Computed values

In the lab, undoped NiF2 (P42/mnm) shows a band gap of 9.0 eV. We ran PBE0 on a neutral F interstitial in rutile NiF2 (P42/mnm) (24-atom cell) (remark: doubtful) and found that its calculated largest Eg near the Fermi energy is 2.739 eV.
We ran GFN1-xTB (tight binding) on Ta substituting for Mo in TiMoSe4 (P-6m2) (1 in 4) (remark: doubtful: it relaxed to a cell whose proportions differ from the given one's by over 8%) and found that its density of states within about 0.4 eV of the Fermi energy is 0.743 states/eV per atom.
We ran r²SCAN on La substituting for Ba in BaSrZrGeO6 (F-43m) (1 in 4) and found that its a-axis length is 8.006 Å, its average distance from the dopant site to its 12 nearest neighbors is 2.760 Å and its volumetric strain based on volume per atom is -0.370 %.
In the lab, As2Te3 (C2/m) shows a = 14.342, b = 4.016, c = 9.89 Å (300 K, powder X-ray diffraction, on the paper's own axes). We ran PBE+D3(BJ) on As2Te3 (C2/m) and found that its a-axis length is 14.16 Å, its b-axis lattice constant is 4.027 Å and its lattice constant c is 9.741 Å.
When pyrite-type PdSe2(001) (film thickness 12.5 Å) is calculated with PBEsol, the density of states within about 0.2 eV of the Fermi energy is 0.453 states/eV per atom.
In the lab, PbS (Fm-3m) shows an electron affinity of 4.6 eV (300 K). When the (110) surface of galena (PbS) (film thickness 12.5 Å) is calculated with PBEsol, the E_vac − E_CBM is 3.60 eV.
When a neutral Se vacancy (next to 1 Ge and 2 Sn) in SnGe3SSe3 (Pm) (32-atom cell, from the pure elements) is calculated with MACE-MPA-0 (machine-learned potential) (remark: doubtful: it includes the strain energy of another functional's geometry), the formation enthalpy is 1.95 eV.
When Ga2Al2Sb3As (P3m1, No. 156) is calculated with PET-MAD-S 1.6 (machine-learned potential), the bulk elastic modulus is 55 GPa.
We ran LDA on ordered Sn0.25Si0.75O2 (P2/m, No. 10) and found that its calculated energy gap is 2.49 eV.
When the (11-20) surface of WMoN (R3m) (7.2 Å film) is calculated with PET-MAD-S 1.6 (machine-learned potential), the E_surf is 3.35 J m-2.
In the lab, PdSe (P42/mbc) shows a volume of 19.50 Å³/atom (153 K, diffraction). We ran PBEsol on PdSe (P6_3/mmc, No. 194) and found that its mean atomic volume is 17.8 Å³ per atom.
We ran PET-OMAD-S (machine-learned potential) on the neutral magnesium vacancy (VMg) (site 1 of 6) in MgAg (P3m1, No. 156) (48-atom supercell, Mg-rich conditions) and found that its formation enthalpy is 0.95 eV.